{"compound": "Pt2SnGeTe2", "space_group": "#2", "method": "r2SCAN+rVV10", "density [g/cm³]": 10.20, "energy above competing phases [meV/atom]": 31, "cohesive energy [eV/atom]": 4.64, "states at Fermi level [per eV per atom]": 0.08}
{"compound": "LiSn2As2", "space_group": "P-3m1", "method": "r2SCAN meta-GGA", "volume [Å³/atom]": 24.9}
{"compound": "CrHS2", "space_group": "#109", "method": "DFT (PBE)", "net moment [μB/atom]": 0.75}
{"compound": "YNiSb", "space_group": "F-43m", "method": "r2SCAN meta-GGA", "volume [Å³/atom]": 21.1, "lab value": "volume 20.96 Å³/atom (diffraction)"}
{"compound": "LaAu2", "space_group": "Imma", "method": "DFT (PBE)", "energy of formation [eV/atom]": -0.82}
{"compound": "LaRh2Sn", "space_group": "#63", "method": "DFT (PBE)", "volume [Å³/atom]": 21.0}
{"compound": "Na2ZnCl4", "space_group": "I-4", "method": "r2SCAN+rVV10", "density [g/cm³]": 2.19, "energy above competing phases [meV/atom]": 91, "cohesive energy [eV/atom]": 3.07}
{"compound": "ScCuAg", "space_group": "#129", "method": "r2SCAN meta-GGA", "energy of formation [eV/atom]": -0.25}
{"compound": "Ba12Mg3Ir2", "space_group": "#71", "method": "r2SCAN meta-GGA", "largest atomic moment [μB]": 0.08, "magnetisation [T]": 0.05, "size of the spin polarisation at Fermi level [%]": 20, "lead of parallel spins over the best other order [meV per magnetic atom]": 10}
{"compound": "potassium hexafluorobismuthate", "space_group": "#148", "system": "spin polarisation off", "method": "r2SCAN meta-GGA", "volume [Å³/atom]": 19.0, "lab value": "KBiF6 (P-4c2): volume 17.33 Å³/atom (diffraction)"}
{"compound": "Mg2MnAs2", "space_group": "P-3m1", "method": "r2SCAN meta-GGA", "theoretical least direct gap [eV]": 1.42}
{"compound": "YCo5", "space_group": "#191", "method": "DFT (PBE)", "largest atomic moment [μB]": 1.59, "magnetisation [T]": 1.00, "size of the spin polarisation at Fermi level [%]": 81, "lead of parallel spins over the best other order [meV per magnetic atom]": 61, "lab value": "ordered moment 1.48 μB (for Co, 290 K, neutron powder diffraction), saturation magnetisation 1.06 T (hexagonal)"}
{"compound": "calcium ferrate(IV)", "space_group": "#146", "method": "r2SCAN meta-GGA", "remark": "the magnetic order is undecided", "net moment [μB/atom]": 0.00}
{"compound": "Bi2TeSe", "space_group": "#156", "method": "r2SCAN+rVV10", "energy of formation [eV/atom]": -0.30}
{"compound": "NiMnI", "space_group": "P4/nmm", "method": "r2SCAN+rVV10", "net moment [μB/atom]": 0.00}
{"compound": "NaCdBi", "space_group": "#62", "method": "r2SCAN meta-GGA", "density [g/cm³]": 6.62, "cohesive energy [eV/atom]": 1.82, "states at Fermi level [per eV per atom]": 0.03}
{"compound": "cadmium indium sulfide", "space_group": "#227", "method": "r2SCAN+rVV10", "volume [Å³/atom]": 23.0, "lab value": "volume 22.48 Å³/atom (diffraction)"}
{"compound": "NaCa2Al3Si3", "space_group": "#189", "method": "r2SCAN meta-GGA", "shear modulus [GPa]": 36, "Young's modulus [GPa]": 88}
{"compound": "K4AgI2Cl", "space_group": "#166", "method": "r2SCAN+rVV10", "net moment [μB/atom]": 0.00}
{"compound": "ScMg2Si2", "space_group": "P4/mmm", "method": "r2SCAN meta-GGA", "bulk modulus [GPa]": 74}
{"compound": "Ti5VGa2", "space_group": "#6", "method": "DFT (PBEsol)", "net moment [μB/atom]": 0.00}
{"compound": "BaHg2F6", "space_group": "P-6", "method": "DD-r2SCANH with spin-orbit coupling", "excess of the least direct gap over the band gap by DD-r2SCANH [eV]": 0.17}
{"compound": "Na2TcI6", "space_group": "C2/m", "method": "r2SCAN+rVV10", "theoretical band gap [eV]": 1.12}
{"compound": "NaAlGe2As4", "space_group": "#82", "method": "HSE06 hybrid DFT", "theoretical least direct gap [eV]": 0.82}
{"compound": "UNI", "space_group": "#129", "method": "HSE06 hybrid DFT", "theoretical band gap [eV]": 0.85}
{"compound": "beta-lead(II) oxide", "space_group": "#57", "method": "HSE06 hybrid DFT", "theoretical band gap [eV]": 3.06, "lab value": "band gap 2.8 eV (massicot (β), approximate value)"}
{"compound": "CaReO3", "space_group": "Pnma", "method": "r2SCAN meta-GGA", "density [g/cm³]": 7.78, "cohesive energy [eV/atom]": 5.94}
{"compound": "ScCrO2(OH)2", "space_group": "Fdd2", "method": "HSE06 hybrid DFT", "theoretical least direct gap [eV]": 4.71, "density [g/cm³]": 3.97}
{"compound": "DyRh2Zn4", "space_group": "I4/mmm", "method": "a learned potential, on a structure that the potential relaxed and DFT didn't", "volume by a learned potential, on a structure that it relaxed and DFT didn't [Å³ per atom]": 15.59, "formation energy by a learned potential, on a structure that it relaxed and DFT didn't [eV per atom]": -0.441, "energy above rivals by a learned potential, on a structure that it relaxed and DFT didn't [meV per atom]": 99}
{"compound": "Ba2BiF", "space_group": "#129", "method": "r2SCAN meta-GGA", "net moment [μB/atom]": 0.00}
{"compound": "La3As4", "space_group": "#220", "method": "DFT (PBEsol)", "energy of formation [eV/atom]": -1.19}
{"compound": "YbPtIn", "space_group": "#62", "method": "r2SCAN meta-GGA", "net moment [μB/atom]": 0.00}